Computed values

Task: estimate the HSE result for disilver selenide [P-3m1].
Answer: frequency of the lowest Γ-point optical mode (negative values denote imaginary frequencies) 37.82 cm^-1

Task: estimate the PET-OMat-S (machine-learned potential) result for CaPdAu4 [Amm2].
Answer: average volume per atom 20.6 Å³ per atom

Q: What does r2SCAN+rVV10 give for GeSe2 [P63mc] (-4.5% biaxial strain in the (0001) plane, other dimensions held)?
A: The mean density of states in a window of roughly ±0.2 eV centred on EF is 0.215 states/eV per atom, the strain energy is 57.29 meV atom⁻¹ and the ⟨σ∥⟩ (tension positive) is -9.862 GPa.

Q: What does HSE give for Rb2LiBi [Cmcm]?
A: The a-axis lattice constant is 11.26 angstrom, the b lattice parameter is 8.926 angstrom, the c is 6.628 angstrom, the ρ_calc is 3.857 g/cm³, the mean nearest-neighbour (NN) spacing is 3.272 angstrom and the avg. distance from Bi to its 2 NNs is 2.752 angstrom.

Q: What does r²SCAN give for RbNa2SbO4 [I-42m] (+3% equibiaxial strain in (001))?
A: The strain energy is 8.365 meV atom⁻¹ and the ⟨σ∥⟩ (tension positive) is 2.582 GPa.

Q: What does GGA-PBEsol give for thortveitite-type cadmium pyrovanadate?
A: The Voigt–Reuss–Hill shear modulus is 27.98 GPa, the E_Hill is 76.34 GPa, the ν (Hill average) is 0.364, the longitudinal acoustic velocity (polycrystalline average) is 5.271 km/s and the speed of sound (shear waves, polycrystal) is 2.436 km/s.

Q: What does HSE give for ScZrRuCu [F-43m] (cell parameters taken from ScZrRuIr)?
A: The calculated energy band gap is 0.00 eV.

Q: What does AM05 give for ordered Sn0.5Si0.25Ge0.25 [Imm2] (remark: doubtful: it includes the strain energy of another functional's geometry)?
A: The E_f is 0.09 eV/atom.

Q: What does GGA-PBEsol give for KTaSe2 [P-6m2]?
A: The θD from elastic constants is 276.4 K.

Task: estimate the MACE-MPA-0 (machine-learned potential) result for Zr4CuZn [P4/mmm].
Answer: bulk modulus B0 103 GPa

Q: What does B3PW91 give for Ca2LaRuO6 [P-1] (remark: not the ground state)?
A: The magnetic moment per atom is 0.30 μB per atom.

Task: estimate the DD-PBE0 result for Al6N5P [P31m] (+2.4% (0001) biaxial strain, out-of-plane dimension fixed).
Answer: calculated direct gap Eg,dir 4.281 eV

Task: estimate the PET-MAD-S 1.6 (machine-learned potential) result for Rb4AuCl3 [Pm-3m] (remark: without LO-TO splitting).
Answer: highest-frequency Γ mode without LO–TO splitting 117 cm^-1

Q: What does HSE give for Ga3PAs2 [P3m1] (+0.5% [0001] uniaxial strain)?
A: The calculated energy band gap is 1.69 eV.

Q: What does GFN1-xTB (tight binding) give for titanium(III) nitride?
A: The average volume per atom is 9.2 Å³ per atom.
In experiments on TiN (Fm-3m), the volume is 9.51 Å³/atom (diffraction).

Q: What does LDA give for LaAuCu4 [F-43m]?
A: The mean density of states in a window of roughly ±0.2 eV centred on EF is 0.461 states/eV per atom.

Q: What does LDA give for Ga3Al3P2Sb4 [P3m1] (on the lattice of Ga3Al3P2As4)?
A: The mean density of states in a window of roughly ±0.4 eV centred on EF is 0.075 states/eV per atom.

Task: estimate the TASK result for HgZn5S6 [P3m1].
Answer: hole effective mass (harmonic mean over directions) 0.697 m_e

Task: estimate the rSCAN result for Pd2Au [I4/mmm].
Answer: mean density of states in a window of roughly ±0.2 eV centred on EF 1.280 states/eV per atom and mean Fermi speed 3.061 10⁵ m/s

Q: What does optB86b-vdW give for scheelite lutetium vanadate?
A: The average volume per atom is 11.4 Å³ per atom.
In experiments on LuVO4 (I41/amd), the volume is 12.80 Å³/atom (298 K, diffraction).

Q: What does r²SCAN give for Pb2SnSe3 [Imm2]?
A: The average volume per atom is 29.0 Å³ per atom.

Task: estimate the SevenNet-0 (machine-learned potential) result for ordered Sn0.25Si0.75 [Cm] (-1.5% equibiaxial strain in (001)).
Answer: strain energy 3.786 meV atom⁻¹ and ⟨σ∥⟩ (tension positive) -1.749 GPa

Task: estimate the r²SCAN result for BaCaOTe [P6_3mc] (remark: without LO-TO splitting).
Answer: highest-frequency Γ mode without LO–TO splitting 547 cm^-1

Task: estimate the PET-OMat-S (machine-learned potential) result for NiAs-type palladium monotelluride (+1% (0001) biaxial strain, out-of-plane dimension fixed) (remark: without LO-TO splitting).
Answer: highest-frequency Γ mode without LO–TO splitting 167 cm^-1